Calculated properties

crystal; space group; case; theory; remark; result; lab value
pyrite-type SiP2; Pa-3; -; r²SCAN; -; lattice constant a 5.725 angstrom; a = 5.707 Å (298 K, diffraction)
KB₆; Pm-3m; -; r²SCAN-L; -; atomic volume 11 Å³ per atom; -
matlockite-type BiOI; -; -; r²SCAN+rVV10; -; frequency of the highest optical mode at Γ with LO–TO splitting 498 cm^-1; -
β-BiKSe₂; -; -; vdW-DF2; -; E_f -0.9 eV per atom; -
scheelite WCaO₄; -; -; PBE+D3; -; atomic volume 13 Å³ per atom; volume 13.04 Å³/atom (298 K, diffraction)
Al₃Ni₂Ce; P6/mmm; -; PBE+D3; -; "compressional wave velocity vp 6.16 km/s; shear sound velocity 3.64 km/s; characteristic Debye temperature Θ 478 K"; -
demicheleite-(Cl) (BiSCl); -; -; B3LYP; it relaxed far from the starting structure; calculated smallest valence-to-conduction band separation at the same k-point 3.00 eV; band gap 1.89 eV (SbSI type)
Heusler MnRh₂Ge; -; -; r²SCAN0; -; atomic volume 14 Å³ per atom; -
wolframite-type MgMoO4; P2/c; -; PBE+U; -; clamped-ion dielectric permittivity ε(∞) 4.73; -
CuSO₄; Pnma; -; MS2; -; "lattice constant a 8.376 angstrom; b-axis lattice constant 6.679 angstrom; unit cell dimension c 4.894 angstrom"; a = 8.39, b = 6.69, c = 4.83 Å (diffraction, on the paper's own axes)
Na2Zn3(SeO3)4; C2/c; on the r2SCAN structure; G₀W₀@r²SCAN; -; calculated smallest valence-to-conduction band separation at the same k-point 6.44 eV; -
Mo2C; Pbcn; -; revPBE+D3; -; "lattice constant a 4.686 angstrom; b-axis lattice constant 5.984 angstrom; unit cell dimension c 5.158 angstrom"; a = 4.733, b = 6.029, c = 5.205 Å (orthorhombic beta phase, 300 K, Pbcn setting, powder XRD, on the paper's own axes)